DFT results

* TaWS3Se (space group P3m1): r²SCAN+D3(BJ) stiffness matrix element C33 57.04 GPa, stiffness matrix element C44 12.08 GPa, Voigt-Reuss-Hill Poisson ratio ν_VRH 0.245
* BeNa2GeO4 (space group I-4), on the lattice of BeAg2GeO4: PBEsol calculated VBM–CBM gap 3.73 eV
* FePtAl (space group P6₃/mmc, no. 194): PBEsol density of states N(E) averaged over approximately EF ± 0.2 eV 0.948 states/eV per atom, spin polarisation of the electronic states near the Fermi level -61.10 %, shear modulus (VRH average) 37.29 GPa, Hill Young's modulus EH 104.5 GPa, stiffness matrix element C11 279.1 GPa, stiffness matrix element C12 175.7 GPa
* Sc₄AlInSi₄ (space group P4/m, no. 83), +2.25% shear strain between [110] and [001]: r2SCAN R at 589 nm 52.34 %, index of refraction n for 589 nm light 3.847, k (589 nm) 2.966, index of refraction n for 193 nm light 1.574, k (193 nm) 2.437
* CaRuC (space group P4/nmm): PBEsol density of states N(E) averaged over approximately EF ± 0.2 eV 0.446 states/eV per atom, shear modulus (VRH average) 39.53 GPa, Hill Young's modulus EH 96.18 GPa, stiffness matrix element C11 169.4 GPa, stiffness matrix element C12 55.49 GPa, stiffness matrix element C13 16.20 GPa
* TaS₂ (space group Pa-3, no. 205): HSE06+D3(BJ) calculated VBM–CBM gap 0.00 eV
* Hf₈TiFe₁₁ (space group I4/m, no. 87): PBE a 9.745 Å, lattice parameter c 6.222 Å
* V₃CP (space group Cmcm, no. 63), -1% biaxial strain in the (001) plane: r2SCAN density of states N(E) averaged over approximately EF ± 0.2 eV 0.686 states/eV per atom, energy relative to the unstrained structure 2.606 meV per atom, average in-plane stress (tensile positive) -3.848 GPa
* SnPtS₄ (space group P2/c, no. 13): r2SCAN mean atomic volume 22.2 Å³ per atom
* ordered In₂.₅Ga₀.₅Te₄ (space group I-4, no. 82), at 1.5 GPa: PBEsol mean atomic volume 28.8 Å³ per atom
* Ir₄P₄Se₃S (space group R3, no. 146): HSEsol calculated minimum vertical band gap 2.826 eV, directionally averaged hole effective mass (harmonic mean) 0.413 m_e
* Pb₃Te₄ (space group C2/m, no. 12): PBEsol ΔEf -0.24 eV per atom
* C₂H₇N₃O₂ (space group P-1, no. 2), at 4 GPa: HSE06+D3 mean atomic volume 6.9 Å³ per atom; vs experimental value: C2H7N3O2 (P-1) at ambient pressure: volume 7.98 Å³/atom (293 K, diffraction)
* Ag₄WO₅ (space group I4/m, no. 87), -1% biaxial strain in the (001) plane: HSE06 calculated minimum vertical band gap 0.726 eV
* ZrTiN2 (space group C2), -4.5% biaxial strain in the (010) plane: r2SCAN density of states N(E) averaged over approximately EF ± 0.4 eV 0.358 states/eV per atom, energy relative to the unstrained structure 82.44 meV per atom, average in-plane stress (tensile positive) -28.98 GPa
* Li3GaN2 (space group Ia-3), -3% biaxial strain in the (110) plane: r2SCAN lowest zone-centre optic mode frequency (negative when imaginary) 159.3 1/cm, average high-frequency dielectric constant 4.662, directionally averaged long-wavelength refractive index 2.159